Simulation summary

α-gallium mononitride, pressure: 5 GPa / PBE0@PBE / calculated Eg^dir: 3.799 eV; vs experiment: GaN (wurtzite, P63mc) at ambient pressure: band gap 3.51 eV (2 K)
ordered AlSe₀.₈₇₅S₀.₁₂₅ (P3m1) / LDA / E_f: -0.7 eV atom⁻¹
WS₂ (tungsten(IV) sulfide) (P6₃/mmc), (0001) in-plane biaxial strain of +0.8% / PBE+D3(BJ) / static dielectric constant κ: 12
Fe₂MnPt₉ (P4/mmm), lattice fixed to that of MnFe₂Ni₉ / LDA / N(E) within ~0.4 eV of EF: 1.117 states/eV per atom / largest atomic spin magnetic moment: 0.008 μB